First-principles data

Cu7Rh (P-6m2) (at 5 GPa) was studied in r²SCAN, where its atomic volume equals 12.6 Å^3/atom.

Within r²SCAN, ordered CoSi0.5Ge0.5 (P21) is found to have an atomic volume of 11.3 Å^3/atom.

Within HSE06+D3(BJ), ZrTeSe (P-3m1) is found to have an atomic volume of 25.8 Å^3/atom.

Within PET-OMat-S+D3(BJ) (machine-learned potential), ordered In0.5Ga0.5P0.5Sb0.5 (P2221) (+3% (001) biaxial strain) is found to have an atomic volume of 27.8 Å^3/atom.

Cu3MoTi4 (P4/mmm) was studied in MACE-MPA-0 (machine-learned potential), where its atomic volume equals 14.9 Å^3/atom.

AlIrZr (P-62m) was studied in r2SCAN+SOC, where its atomic volume equals 17.3 Å^3/atom.

Within GGA-PBEsol, HfZrCoSi2 (C2/m) is found to have an atomic volume of 15.4 Å^3/atom.

Ga4B3As7 (R3) was studied in GGA-PBEsol, where its atomic volume equals 18.3 Å^3/atom.

Ag3AuHg2O8 (P-1) was studied in GGA-PBEsol, where its atomic volume equals 12.8 Å^3/atom.

Within SOGGA11, Cd3SnSe4 (I4/mmm) (-3% (001) biaxial strain) is found to have an atomic volume of 22.6 Å^3/atom.

Within r²SCAN, AgZrHf (I4mm) is found to have an atomic volume of 20.8 Å^3/atom.

Within SevenNet-0 (machine-learned potential), Al4Ag5Mg (P4/mmm) is found to have an atomic volume of 17.4 Å^3/atom.

XeCl4 (I4/m) (at 4 GPa) was studied in r2SCAN+D3(BJ), where its atomic volume equals 27.2 Å^3/atom.

Within HSE06+D3, C13H16Ru (P212121) (at 8 GPa) is found to have an atomic volume of 6.6 Å^3/atom. Experiment gives C13H16Ru (P212121) at ambient pressure a volume of 8.90 Å³/atom (150 K, diffraction).

stillwellite-type PbBPO5 (at 1.5 GPa) was studied in PET-MAD-S 1.6 (machine-learned potential), where its atomic volume equals 11.7 Å^3/atom. As measured, PbBPO5 (P3121) at ambient pressure has a volume of 11.55 Å³/atom (diffraction).

Within rVV10, C4H9PO4Se (Pc) is found to have an atomic volume of 11.2 Å^3/atom.

Within rVV10, C4H8Cl2N8Zn (P21/c) (at 3 GPa) is found to have an atomic volume of 10.2 Å^3/atom. As measured, C4H8Cl2N8Zn (P21/c) at ambient pressure has a volume of 12.12 Å³/atom (293 K, diffraction).

ordered LaPt2Ga0.5Al1.5 (P-4m2) was studied in r²SCAN, where its atomic volume equals 19.5 Å^3/atom.

Within GGA-PBEsol, PdRu6Sn4 (P3m1) (at 6 GPa) is found to have an atomic volume of 16.0 Å^3/atom.

Within r²SCAN, ZnCN2 (P63/mmc) is found to have an atomic volume of 10.6 Å^3/atom. Measurements on ZnCN2 (I-42d) find a volume of 13.16 Å³/atom (293 K, diffraction).

Within PET-OMAD-S (machine-learned potential), MoV2O8 (Cmm2) is found to have an atomic volume of 13.0 Å^3/atom. When it is measured, the volume is 13.18 Å³/atom (diffraction).

GaCu2AgS4 (Pmn21) (-3% uniaxial strain parallel to [001]) was studied in r²SCAN, where its atomic volume equals 19.1 Å^3/atom.

Within WC, NbLuO4 (I41/amd) is found to have an atomic volume of 13.9 Å^3/atom.

Bi2RhIrBa2F2 (P-4m2) was studied in PET-MAD-S 1.6 (machine-learned potential), where its atomic volume equals 23.3 Å^3/atom.